First-principles data

When ordered HgS0.5Se0.5 (P3m1, trigonal) is calculated with revTPSS, the theoretical Eg is 0.0 eV.

We ran DFT (PBE) on ScInN2 (C2/m) (+1.2% uniaxial strain along [001]) and found that its theoretical Eg is 1.4 eV.

We ran PBE+D3(BJ) on ordered VS1.5Te0.5 (Imm2, orthorhombic) (same cell size and shape as Mo2S3Te) and found that its theoretical Eg is 0.0 eV.

When Ti2AgCu (P4mm, tetragonal) ((001) plane strained biaxially by +1.5%) is calculated with r2SCAN meta-GGA, the theoretical Eg is 0.0 eV.

We ran HSE06@PBE on Ga2Al2PAs3 (Cm) (+1% uniaxial strain along [100]) and found that its theoretical Eg is 1.8 eV.

When manganese aluminium boride MAB phase (-1.2% [100] uniaxial strain) is calculated with DFT (PBE), the theoretical Eg is 0.0 eV. As measured, unstrained Mn2AlB2 (Cmmm) has a band gap of 0 eV (metallic, no gap).

We ran PBE0+D4 on α-quartz silicon(IV) oxide (under 3 GPa) and found that its theoretical Eg is 8.7 eV. When SiO2 (quartz, P3121) at ambient pressure is measured, the band gap is 9.0 eV (approximate).

We ran HSE06@PBE on HfTeO4 (Cmmm, orthorhombic) and found that its theoretical Eg is 2.3 eV.

When Ruddlesden-Popper distrontium titanate (I4/mmm, tetragonal) ((100) plane strained biaxially by +1.5%) is calculated with r2SCAN meta-GGA, the theoretical Eg is 2.4 eV. Experiment gives unstrained Sr2TiO4 (I4/mmm) a band gap of 3.52 eV (powder, 295 K, diffuse reflectance).

We ran DFT (PBEsol) on B6N5P (R3, rhombohedral) ((0001) plane strained biaxially by -2.4%) and found that its theoretical Eg is 3.1 eV.

We ran DFT-LDA on B3P2As (I-4m2) (+1% uniaxial strain along [100], other dimensions held) and found that its theoretical Eg is 0.9 eV.

When cotunnite (PbCl2) (Pnma) (+2.4% biaxial strain in the (010) plane) is calculated with DFT (PBEsol) (remark: doubtful: the k-points may have missed a band edge, or a crossing of bands), the theoretical Eg is 3.8 eV. Experimentally, unstrained PbCl2 (orthorhombic, Pnma) has a band gap of 4.88 eV (298 K).

When Ruddlesden-Popper distrontium stannate (I4/mmm, tetragonal) is calculated with DFT (PBEsol), the theoretical Eg is 2.8 eV. In experiments on Sr2SnO4 (Cmce), the optical gap is 4.6 eV (roughly, at an unstated temperature, by optical absorption).

We ran PBE+D3(BJ) on MgZnGe2O6 (R3) and found that its theoretical Eg is 3.0 eV.

We ran rSCAN on MnP-type platinum monogermanide ((001) in-plane biaxial strain of +2.25%, no out-of-plane cell relaxation) and found that its theoretical Eg is 0.0 eV. In the lab, unstrained PtGe (Pnma) shows a band gap of 0 eV (a metal, no gap).

When a two-dimensional crystal of Mg2SnBr6 is calculated with HSE06@PBE, the theoretical Eg is 3.8 eV.

When cubic perovskite barium titanium oxide is calculated with optB88-vdW, the theoretical Eg is 1.8 eV. Experimentally, it has a band gap of 3.41 eV (thermal gap from high-temperature equilibrium conductivity (above 600 C), conductivity minimum vs PO2).

We ran WC on AlGa3N4 (P-43m) (on the lattice of Sc3AlN4) and found that its theoretical Eg is 1.1 eV. In the lab, Al0.25Ga0.75N (alloy, amorphous) shows an optical gap of 4.1 eV (film, from transmission cutoff near 300 nm, UV-visible transmission).

When VAlO3 (R-3, rhombohedral) ((0001) plane strained biaxially by -1.5%) is calculated with DFT (PBE), the theoretical Eg is 0.0 eV.

When W2Mo2S3Se5 (P3m1, trigonal) ((0001) plane strained biaxially by -1.6%) is calculated with GFN1-xTB (tight binding), the theoretical Eg is 0.6 eV.

We ran DFT (PBEsol) on ordered Sn0.5Ge0.5O2 (P-421m, tetragonal) and found that its theoretical Eg is 0.9 eV.

We ran HSE06@PBE on Li2ZrWO6 (R3, rhombohedral) ((0001) in-plane biaxial strain of -4.5%, no out-of-plane cell relaxation) and found that its theoretical Eg is 5.1 eV.

We ran r2SCAN meta-GGA on Ag2Au2PF (P4mm, tetragonal) (under 10 GPa) and found that its theoretical Eg is 0.0 eV.

When InGaAl2O6 (R3) is calculated with r2SCAN meta-GGA, the theoretical Eg is 3.8 eV.